DFT results

| compound | symmetry | system | functional | remark | result | expt. |
|---|---|---|---|---|---|---|
| W3Si4 | I4/mmm | (001) surface | r²SCAN+rVV10 | - | γ_surf 2.9 J m⁻² | - |
| Mn2Ga5 | P4/mbm | (100)-oriented surface | the study of adsorption in BEEF-vdW (on RPBE's structures) | - | BEEF-vdW ensemble uncertainty in the O adsorption energy 0.32 eV; BEEF-vdW ensemble uncertainty in the N adsorption energy 0.32 eV; spread of the difference between the N* and O* binding energies across the BEEF-vdW ensemble 0.22 eV | - |
| ZrZnGa2 | P4/mmm | - | DFT-r2SCAN | - | net magnetic moment μ 0.0 μ_B/atom | - |
| Te2SO7 | Pmn21 | (120) surface | r²SCAN+D4 | - | γ_surf 0.5 J m⁻² | - |
| NbTeSe | R3m | - | DFT-r2SCAN | - | equilibrium crystal shape (ECS) elongation 1; surface area fraction of the dominant form on the equilibrium crystal shape 76 % | - |
| SrBi2 | Cmcm | (130)-oriented surface | r²SCAN+rVV10 | - | E_vac − EF 3.5 eV | - |
| Ba2Cu2ThTe5 | C2/m | - | r²SCAN+rVV10 | - | E_form -1.3 eV/atom | - |
| ordered Ba0.5Ca0.5O | Pnma | - | DFT-r2SCAN | - | cell volume per atom 18 A^3/atom | - |
| A15 Mo3Ge | - | (110)-oriented surface | DFT-r2SCAN | - | γ_surf 2.5 J m⁻² | - |
| HgInPSe | R3m | - | r²SCAN+rVV10 | - | E_form -0.3 eV/atom | - |
| InAlO3 | P63/mmc | - | r²SCAN+rVV10 | - | density 5.84 g/cm³; energy above the convex hull of competing phases 31 meV atom⁻¹; atomization energy per atom 5.60 eV/atom | - |
| Sm2Rh3Zn | R-3m | (20-25) surface | DFT-r2SCAN | - | E_vac − EF 3.5 eV | - |
| Pu3Co | Cmcm | - | DFT-r2SCAN | - | bulk modulus 46 GPa | - |
| GaAl2Te3 | C2/m | - | r²SCAN+rVV10 | - | modulus of rigidity (G) 14 GPa; Young modulus 34 GPa | - |
| SnTaNbO6 | Cc | - | DFT-HSE06 | - | calculated energy band gap 2.6 eV | - |
| Hf8Te7Se32S | C2/m | - | vdW-DF-cx | - | E_form -0.6 eV/atom | - |
| anti-rutile Ti2N | - | (110)-oriented surface | DFT-r2SCAN | - | adsorption energy of intact H2O (r²SCAN) -1.27 eV | - |
| Ba3Zn2Al | C2/c | (130) surface | DFT-r2SCAN | - | E_vac − EF 2.0 eV | - |
| La5AuTe4 | I4/m | - | r²SCAN+rVV10 | - | bulk modulus 60 GPa | - |
| wurtzite ZnTe | - | - | DFT-r2SCAN | - | E_form -0.6 eV/atom | ZnTe (F-43m): formation enthalpy -119 kJ/mol (at 298 K) |
| ordered YTe0.25Se0.75 | P63/mmc | - | DFT-r2SCAN | - | modulus of rigidity (G) 36 GPa; Young modulus 93 GPa | - |
| BaSnP | P4/nmm | - | r²SCAN+rVV10 | - | modulus of rigidity (G) 16 GPa; Young modulus 43 GPa | - |
| Lu3Ni2Ga4 | P-6 | - | RPBE | −2.80 eV on another face | RPBE-calculated sulfur adsorption energy ΔE_S* -2.287 eV | - |
| CaPtGe | Pnma | - | DFT-PBEsol | - | net magnetic moment μ 0.0 μ_B/atom | - |